fluorite-type AuIn2, Hg-on-Au substitution (Hg(Au)), 1/8 substitution / HSE12s / density of electronic states g(E) within roughly 0.4 eV on either side of the Fermi level 0.290 states/eV per atom
ordered As2S1.5Te1.5 in Cm, two-dimensional (2D) nanosheet, 1-layer slab / r2SCAN+D3(BJ) (remark: doubtful) / ionization energy 6.16 eV
ordered AgTe0.5S0.5(100) surface in Cmc2_1, 4.4 Å thin film / HSE12s / calculated Eg 2.01 eV
AsGa6N2P3 in P3m1, neutral P monovacancy (V(P)) (site 1 of 3), simulation box of 36 atoms / TM (remark: doubtful) / total magnetic moment per cell 1.056 Bohr magnetons
BaCdS2 in Pnma, neutral Cd monovacancy (V(Cd)), simulation box of 32 atoms / hybrid DFT (HSE06) (remark: doubtful) / total magnetic moment per cell 0.498 Bohr magnetons / maximum local spin moment 0.054 Bohr magnetons
HfNb2Se6 in C2/m / SG4 (remark: doubtful: it includes the strain energy of another functional's geometry) / formation energy per atom -0.99 eV/atom
Ag3Au4In2 in C2/m / PBEsol+D3 / density of electronic states g(E) within roughly 0.2 eV on either side of the Fermi level 0.294 states/eV per atom
Ca2Cu9Sr(100) surface in C2/m, 12.6 Å thin film / DFT (r2SCAN) / specific surface energy 0.96 J m⁻²
InNiO3(11-20) surface in R3c, 5.2 Å thin film / PBEsol+DMFT / largest long-lived d-shell local moment in the paramagnetic state 1.026 Bohr magnetons / max. d-shell μ_inst 1.389 Bohr magnetons
Hf2NiSi2(100) surface in P4/mbm, 6.1 Å thin film / HISS / EA 3.82 eV
Ba4PS7Te2 in P1, dopants close together / hybrid DFT (HSE06) (remark: doubtful: the reference from which the result counts may be unsound) / pair interaction energy (negative = attractive) -4.275 eV
Mg2SrZn2(100) surface in I4/mmm, 13.3 Å thin film / TM / density of electronic states g(E) within roughly 0.2 eV on either side of the Fermi level 0.647 states/eV per atom
AgPdZn2(110) surface in P4/mmm, 8.0 Å thin film / hybrid DFT (HSE06) / calculated Eg 0.00 eV
NSeTi3(110) surface in Cmcm, 6.1 Å thin film / DFT-PBEsol / work function Φ 3.59 eV
NiSi in P4/mmm / PET-OMat-S (machine-learned potential) / V/N 11.2 Å^3/atom [measured: NiSi (Pnma): volume = 12.10 Å³/atom (diffraction)]
F6MnNaRb2(100) surface in I4/mmm, 8.8 Å thin film / HISS (remark: doubtful: it includes the strain energy of another functional's geometry) / specific surface energy 0.40 J m⁻²
TaSn3S6Se2 in Pm / r2SCAN-L (remark: doubtful: it includes the strain energy of another functional's geometry) / formation energy per atom -0.61 eV/atom
AlCu4(10-11) surface in P-3m1, 9.0 Å thin film / DFT (LDA) / density of electronic states g(E) within roughly 0.2 eV on either side of the Fermi level 0.373 states/eV per atom
CrRh3 in P-6m2 / DFT (r2SCAN) (remark: doubtful: a missing or small moment may come from starting with too little spin, or none) / formation energy per atom 0.00 eV/atom
CrPd9Cu2 in P4/mmm, neutral Pd vacancy (site 3 of 4), 48-atom cell / BEEF-vdW (remark: not the ground state) / density of electronic states g(E) within roughly 0.4 eV on either side of the Fermi level 1.088 states/eV per atom / degree of spin polarisation around EF 22.92 % / total magnetic moment per cell 11.47 Bohr magnetons / maximum local spin moment 2.890 Bohr magnetons
CrNb5(010) surface in Cmmm, 6.7 Å thin film / HSE12s (remark: doubtful: it includes the strain energy of another functional's geometry) / specific surface energy 2.31 J m⁻²
CoFeTaTi in F-43m / OFR2 / density of electronic states g(E) within roughly 0.4 eV on either side of the Fermi level 0.709 states/eV per atom / degree of spin polarisation around EF 59.00 % / maximum local spin moment 1.195 Bohr magnetons
Pd7Sn4Pb4 in Pm / N12 (remark: doubtful: it includes the strain energy of another functional's geometry) / formation energy per atom -0.37 eV/atom
Fe2V6Zr in C2/m / DFT (r2SCAN) / V/N 13.3 Å^3/atom
Co5Fe6Ni, film, in (10-10) orientation,, approximately 10 Å thick, {211} in cubic notation, with platinum replacing the outermost iron / hybrid DFT (HSE06) / work function Φ 4.86 eV
Al2GeTe in I-42d / DFT-PBEsol / B0 54 GPa
Pt2RhZn(10-10) surface in R-3m, 7.9 Å thin film / r2SCAN+D3(BJ) (remark: doubtful: it includes the strain energy of another functional's geometry) / specific surface energy 2.35 J m⁻²
CrIr3 in Pm-3m, (111) surface, 4.4 Å film / mBEEF / magnetic moment 0.52 μ_B/atom
Al4InP4Sb in R3m, neutral Sb monovacancy (V(Sb)), pure-element reservoirs, 40-atom supercell / hybrid DFT (HSE06) (remark: doubtful: it includes the strain energy of another functional's geometry) / defect formation enthalpy ΔHf 2.84 eV
InNi3Sn2 in P6/mmm, Mg-on-In substitution (Mg(In)), 1/6 substitution / MACE-MPA-0 (machine-learned potential) / substitution energy -0.06 eV
HP3-silicon(IV) sulfide, In-on-Si substitution (In(Si)), 1/16 substitution / mBEEF / total magnetic moment per cell 0.998 Bohr magnetons / maximum local spin moment 0.086 Bohr magnetons
Ti2WMoC4 in C2/m, (010) surface, 4.6 Å film / DFT-PBEsol / specific surface energy 3.40 J m⁻²